{"compound": "filled skutterudite CeRu4P12", "method": "BEEF-vdW", "spin magnetic moment μ_S on the cerium atom [μB]": 0.00}
{"compound": "galenobismutite (PbBi2S4)", "method": "revPBE+D3", "bulk elastic modulus [GPa]": 58, "experiment": "bulk modulus 51 GPa (galenobismutite, single crystal, third-order Birch-Murnaghan fit to 20.9 GPa, X-ray diffraction under pressure)"}
{"compound": "Zn4Si2O7(OH)2·H2O", "space_group": "Imm2, orthorhombic", "method": "HSE06+D3", "calculated band gap E_g [eV]": 5.26}
{"compound": "perovskite CaSnO3", "method": "BEEF-vdW", "C33 [GPa]": 229, "C44 [GPa]": 71.0, "C66 [GPa]": 86.2}
{"compound": "MnGa4", "space_group": "Im-3m, cubic", "method": "RPBE", "volume [Å³ per atom]": 18.1}
{"compound": "ScCu2", "space_group": "I4/mmm, tetragonal", "method": "optB88-vdW", "unit cell dimension a [Å]": 3.311, "cell parameter along the c axis [Å]": 8.278}
{"compound": "lawrencite (FeCl2)", "space_group": "R-3m", "method": "rev-vdW-DF2", "spin magnetic moment μ_S on the iron atom [μB]": 3.46, "experiment": "ordered moment 4.4 μB (hexagonal, for Fe, neutron diffraction)"}
{"compound": "2-MnP4", "space_group": "P-1, triclinic", "method": "vdW-DF-cx", "unit cell dimension a [Å]": 5.085, "lattice constant b [Å]": 5.795, "cell parameter along the c axis [Å]": 5.831, "interaxial angle alpha [deg]": 107.34, "∠(a, c) [deg]": 115.94, "angle between the a and b axes [deg]": 93.96, "experiment": "a = 5.861, b = 5.104, c = 5.836 Å (diffraction, on the paper's own axes)"}
{"compound": "orthorhombic perovskite NaMnF3", "method": "HSE06+D3", "isotropic shear modulus [GPa]": 29.5, "polycrystalline Young's modulus E [GPa]": 77.3, "Poisson coefficient ν in the isotropic approximation": 0.310, "C11 [GPa]": 128, "C12 [GPa]": 44.4, "C13 [GPa]": 55.8}
{"compound": "La2Zr2O7 pyrochlore", "method": "DFT-LDA", "calculated minimum direct band gap [eV]": 3.86}
{"compound": "V5Ge3", "space_group": "I4/mcm", "method": "DFT (PBEsol)", "unit cell dimension a [Å]": 9.467, "cell parameter along the c axis [Å]": 4.778, "experiment": "a = 9.55, c = 4.83 Å (W5Si3 type)"}
{"compound": "Na2Zn3(SeO3)4", "space_group": "C2/c, monoclinic", "method": "B3LYP", "volume [Å³ per atom]": 15.4, "experiment": "volume 14.16 Å³/atom (293 K, diffraction)"}
{"compound": "Mn3O4", "space_group": "I41/amd", "method": "PBE0", "remark": "the highest of several in any direction", "zone-centre longitudinal optic mode frequency [cm^-1]": 726}
{"compound": "Heusler Ni2VSn", "method": "vdW-DF2", "spin magnetic moment μ_S on the vanadium atom [μB]": 1.23}
{"compound": "Bi3(TeO6)(BO3)", "space_group": "P63", "method": "revTPSS", "unit cell dimension a [Å]": 8.827, "cell parameter along the c axis [Å]": 5.825, "experiment": "a = 8.751, c = 5.898 Å (293 K, diffraction)"}
{"compound": "rock-salt BaTe", "method": "RPBE", "volume [Å³ per atom]": 46.0, "experiment": "volume 42.62 Å³/atom (diffraction)"}